We ran SevenNet-l3i5 (machine-learned potential) on ReNaF6 (R-3m) and found that its softest optical mode frequency at q = 0 (negative if unstable) is -80.66 cm⁻¹.
We ran r2SCAN meta-GGA on Pd4LaCa3 (P4/mmm) and found that its softest optical mode frequency at q = 0 (negative if unstable) is 41.79 cm⁻¹.
When Nb9AsO25 (P4/n) (-1.5% uniaxial strain along [110]) is calculated with r2SCAN meta-GGA, the electron effective mass is 1.02 mₑ.
We ran HSE06 hybrid DFT on M-Nb2O5 (I4/mmm) (+1% uniaxial strain along [110]) and found that its lattice parameter a is 20.48 Å, its unit cell dimension c is 3.775 Å, its D_calc is 4.458 g/cm^3, its average nearest-neighbour interatomic distance is 1.848 Å, its shortest bond length from O to its first coordination sphere is 1.758 Å and its maximum first-shell O–neighbour separation r_max is 2.010 Å. When unstrained Nb2O5 (M, I4/mmm) is measured, a = 20.44 Å (single crystal, single-crystal X-ray diffraction) and the density is 4.4 g/cm³ (X-ray density).
When SnHgSrBa (F-43m) is calculated with DFT-LDA, the polycrystalline longitudinal elastic wave velocity vl is 3.066 km/s, the speed of sound (shear waves, polycrystal) is 1.776 km/s and the θD from the mean sound velocity is 184.6 K.
When MnTiSe4 (C2/m) is calculated with rVV10, the DOS within ~0.2 eV of EF is 0.402 states/eV per atom, the spin polarisation of the electronic states near the Fermi level is -8.06 %, the polycrystalline shear modulus in the Voigt-Reuss-Hill approximation is 18.33 GPa, the Hill-averaged Young's modulus is 46.65 GPa, the largest atomic spin magnetic moment is 2.859 μ_B and the Poisson's ratio (Hill) is 0.273.
When V3SeS (Cmcm) is calculated with DFT-LDA (remark: doubtful), the DOS within ~0.2 eV of EF is 0.660 states/eV per atom.
We ran r²SCAN+D3(BJ) on P2OS2 (C2/m) and found that its volume is 17.1 Å^3/atom.
We ran HLE17 on AlYSc2N4 (Cmm2) and found that its directionally averaged hole effective mass (harmonic mean) is 0.614 mₑ.
We ran OFR2 on Mg3LiAg2 (P4/mmm) and found that its DOS within ~0.2 eV of EF is 0.315 states/eV per atom.
We ran HSE06+D3(BJ) on C4H8N10O8 (P-1) and found that its softest optical mode frequency at q = 0 (negative if unstable) is 50.81 cm⁻¹.
When ScLiK2Br6 (I4/m) (-0.75% biaxial strain in the (001) plane) is calculated with GGA-PBEsol, the volume is 28.3 Å^3/atom.
When BiCdAsO5 (P-1) (+1.5% biaxial strain in the (001) plane) is calculated with GGA-PBEsol, the electron effective mass is 1.27 mₑ.
When C24H20ClNO2Se2 (P-1) is calculated with r²SCAN+D3(BJ), the polycrystalline shear modulus in the Voigt-Reuss-Hill approximation is 3.62 GPa, the Hill-averaged Young's modulus is 9.43 GPa and the Poisson's ratio (Hill) is 0.304.
When FeTiN (P4/nmm) is calculated with rMS-RPBEl, the magnetization M is 0.80 Bohr magnetons per atom.
When Pb3ZnSe2Te2 (Cmmm) is calculated with M06-HF (remark: doubtful: the step to a band edge, which was taken from another method's bands, may not hold here), the calculated Eg is 4.88 eV.
When PdPtFe4 (F-43m) (spins tetrahedral) is calculated with WC, the DOS within ~0.2 eV of EF is 1.138 states/eV per atom, the largest atomic spin magnetic moment is 2.094 μ_B and the energy relative to the FM-initialized state is 199.8 meV per Fe atom.
When Pt9MnHf2 (P4/mmm) is calculated with GGA-PBEsol, the DOS within ~0.4 eV of EF is 0.517 states/eV per atom, the spin polarisation of the electronic states near the Fermi level is 22.86 %, the polycrystalline shear modulus in the Voigt-Reuss-Hill approximation is 107.6 GPa, the Hill-averaged Young's modulus is 282.6 GPa, the elastic tensor component C11 is 352.4 GPa and the elastic tensor component C12 is 203.2 GPa.
We ran mBEEF on AlCo6Ni (P4/mmm) and found that its DOS within ~0.2 eV of EF is 0.593 states/eV per atom, its spin polarisation of the electronic states near the Fermi level is -62.48 % and its largest atomic spin magnetic moment is 1.908 μ_B.
When CuAl2S3I (Cm) is calculated with GGA-PBEsol, the directionally averaged hole effective mass (harmonic mean) is 1.153 mₑ.
We ran MS-PBEl on Ir2PtCoGe2Si6 (Pm) (-2% biaxial strain in the (001) plane) and found that its DOS within ~0.4 eV of EF is 0.281 states/eV per atom.
When MnTe2 (Pnnm) is calculated with GGA-PBEsol, the ΔHf is -0.22 eV atom⁻¹. Measurements on MnTe2 (Pa-3) find a formation enthalpy of -124.7 kJ/mol (powder, 298 K, EMF with liquid electrolyte).
We ran GGA-PBEsol on Ag3Ni4Ir (P3m1) and found that its DOS within ~0.2 eV of EF is 1.284 states/eV per atom, its spin polarisation of the electronic states near the Fermi level is -55.18 % and its largest atomic spin magnetic moment is 0.703 μ_B.
When Pb3SnSe4 (R-3m) is calculated with HSE06 hybrid DFT, the ΔHf is -0.56 eV atom⁻¹.
We ran r2SCAN meta-GGA on PtCoRhTa (Pmmm) (+1% uniaxial strain along [001]) and found that its DOS within ~0.2 eV of EF is 0.300 states/eV per atom, its ⟨vF⟩ is 3.757 10⁵ m/s, its spin polarisation of the electronic states near the Fermi level is -66.27 %, its largest atomic spin magnetic moment is 1.235 μ_B, its energy difference ΔE with respect to the unstrained lattice is 1.279 meV/atom and its uniaxial normal stress (compression negative) is 2.889 GPa.
When Sn3P4 (P-43m) is calculated with HSE06 hybrid DFT, the lowest photon energy hν with α ≥ 10 μm⁻¹ is 2.266 eV, the reflectivity R(λ = 589 nm) is 35.01 %, the refractive index at 589 nm is 3.869, the extinction coefficient at 589 nm is 0.324, the refractive index at 193 nm is 1.575 and the extinction coefficient at 193 nm is 2.708.
When IrSr2O4 (P4/mmm) (-2% biaxial strain in the (100) plane) is calculated with r2SCAN meta-GGA, the magnetization M is 0.00 Bohr magnetons per atom. In the lab, unstrained IrSr2O4 (K2NiF4 type) shows a saturation moment per atom of 0.02 μB (in a saturating field, weak ferromagnetism of canted antiferromagnet, isothermal magnetisation).
When IrNb3 (Pm-3n) (+0.5% uniaxial strain along [111]) is calculated with PET-OMAD-S (machine-learned potential), the volume is 16.7 Å^3/atom. Experiment gives unstrained IrNb3 (Pm-3n) a volume of 16.92 Å³/atom (diffraction).
When SnSi8C (R3m) (-0.8% uniaxial strain along [11-20]) is calculated with GGA-PBEsol, the DOS within ~0.2 eV of EF is 0.113 states/eV per atom, the energy difference ΔE with respect to the unstrained lattice is 0.464 meV/atom and the uniaxial normal stress (compression negative) is -0.981 GPa.
When PuSb (Fm-3m) is calculated with MS1, the magnetization M is 2.50 Bohr magnetons per atom. As measured, PuSb (Fm-3m) has a saturation moment per atom of 0.34 μB (single crystal, 5 K, SQUID magnetization).
When CoLaGe3 (I4mm) (+2% biaxial strain in the (001) plane) is calculated with DFT-LDA, the DOS within ~0.2 eV of EF is 0.405 states/eV per atom, the energy difference ΔE with respect to the unstrained lattice is 9.363 meV/atom and the direction-averaged in-plane stress σip (positive for tension) is 4.074 GPa.
When YCsS2 (P6_3/mmc) is calculated with MACE-MPA-0 (machine-learned potential), the elastic tensor component C44 is 23.21 GPa, the Poisson's ratio (Hill) is 0.242, the polycrystalline longitudinal elastic wave velocity vl is 4.297 km/s, the speed of sound (shear waves, polycrystal) is 2.506 km/s and the θD from the mean sound velocity is 268.1 K.